When RhPb in P6/mmm is calculated with RPBE, the energy of formation is -0.06 eV/atom. When it is measured, the formation enthalpy is -33 kJ/mol (high-temperature direct synthesis calorimetry).

We ran BLYP on cubic PtAs2 in Pa-3 and found that its elastic constant C33 is 238 GPa, its elastic constant C44 is 57.4 GPa and its elastic constant C66 is 57.4 GPa.

We ran BEEF-vdW on cubic Be3Mn4Si3O12S in P-43n and found that its elastic constant C33 is 158 GPa, its elastic constant C44 is 52.5 GPa and its elastic constant C66 is 52.5 GPa.

When α-ZrSi in Pnma is calculated with vdW-DF-cx, the energy of formation is -1.00 eV/atom. Experimentally, it has a formation enthalpy of -37 kcal/mol (FeB type, 298 K).

When monoclinic KInS2 in C2/c is calculated with revPBE, the volume is 30.9 Å³/atom. When it is measured, the volume is 27.91 Å³/atom (diffraction).

We ran PBE0 on NiWO4 in P2/c and found that its computed least direct gap is 4.96 eV. When NiWO4 (P2/c) is measured, the smallest direct gap is 3.0 eV (nanostructure, UV-Vis-NIR absorbance).

We ran r2SCAN, at 300 K with vibrations on alpha-Ti3SiC2 and found that its volume is 12.1 Å³/atom. Measurements on it find a volume of 11.89 Å³/atom (diffraction).

When stannite-type Cu2ZnSnSe4 is calculated with rev-vdW-DF2 (remark: the same as without the splitting, since it is a metal in rev-vdW-DF2), the highest phonon at Γ with LO-TO splitting is 217 cm⁻¹.

We ran AM05 on TiNiSb in F-43m and found that its spin moment of Ti is 0.00 μB.

When rocksalt SrO is calculated with PBE+D3, the highest phonon at Γ with LO-TO splitting is 459 cm⁻¹ and the LO phonon at Γ is 459 cm⁻¹. Experiment gives it a zone-centre LO phonon of 487 cm⁻¹ (approximate, from high-frequency cut-off, second-order Raman).

We ran r2SCAN+D3 on rocksalt AgCl in Fm-3m and found that its electronic permittivity is 4.59. Measurements on AgCl (Fm-3m) find an electronic permittivity of 3.9.

We ran AM05 on double perovskite Cs2NaFeCl6 in Fm-3m and found that its volume is 28.4 Å³/atom. Experiment gives it a volume of 27.64 Å³/atom (300 K, diffraction).

We ran MS2 on RbCuZrS3 in Cmcm and found that its energy of formation is -1.37 eV/atom.

We ran r2SCAN meta-GGA on rock-salt HfN in Fm-3m and found that its energy of formation is -1.92 eV/atom. Experiment gives it a formation enthalpy of -88.2 kcal/mol (B1, 298 K).

When tetragonal UAs2 in P4/nmm is calculated with vdW-DF3-opt2, the spin moment of U is 1.47 μB. In experiments on UAs2 (P4/nmm), the ordered moment is 1.6 μB (for U, 4.2 K).

When paraguanajuatite (Bi2Se3) is calculated with BEEF-vdW, the volume is 32.3 Å³/atom. In experiments on it, the volume is 28.38 Å³/atom (diffraction).

When orthorhombic CsGdZnTe3 in Cmcm is calculated with optB88-vdW, the volume is 36.5 Å³/atom. Experiment gives it a volume of 35.98 Å³/atom (153 K, diffraction).

When CaV2O6 in C2/m is calculated with PBE+U (remark: it relaxed far from the starting structure; of the electrons alone, at long wavelengths), the refractive index is 1.92 and the birefringence is 0.274.

When BIBO (BiB3O6) is calculated with PBE0, the bulk modulus is 52 GPa. When it is measured, the bulk modulus is 38 GPa (high-pressure powder XRD).

We ran OFR2 on Cu3Au-type HfRh3 and found that its net moment is 0.00 μB/atom.

We ran G0W0@r2SCAN, plus r2SCAN's shift by spin-orbit coupling on B1 PbTe (on the r2SCAN+rVV10 structure) and found that its computed band gap is 0.30 eV. When it is measured, the band gap is 0.29 eV (bulk).

We ran r2SCANh on face-centered cubic Pt and found that its spin moment of Pt is 0.56 μB.

We ran OFR2 on chalcopyrite AgFeSe2 and found that its computed least direct gap is 0.63 eV.

When CsCeCdSe3 in Cmcm is calculated with r2SCAN0, the spin moment of Ce is 1.01 μB.